DFT results

With MACE-MPA-0 (machine-learned potential), we obtain for La4Sc2O (space group I4/mmm, #139) an average volume per atom of 30.3 Å³/atom.

With DFT (PBEsol), we obtain for Pd5Ni4 (space group Immm, #71) (ferromagnetic) an average volume per atom of 12.8 Å³/atom.

Calculations on pyrite-type PbO2 (space group Pa-3, #205) (ε_biax = -1% in the (001) plane) with mBEEF yield an average volume per atom of 12.9 Å³/atom. As measured, unstrained PbO2 (P42/mnm) has a volume of 13.88 Å³/atom (diffraction).

With PET-OMat-S (machine-learned potential), we obtain for Cr3Si-type Nb3Sb (uniaxially strained by -1% along [001]) an average volume per atom of 18.8 Å³/atom. When unstrained Nb3Sb (Pm-3n) is measured, the volume is 18.19 Å³/atom (diffraction).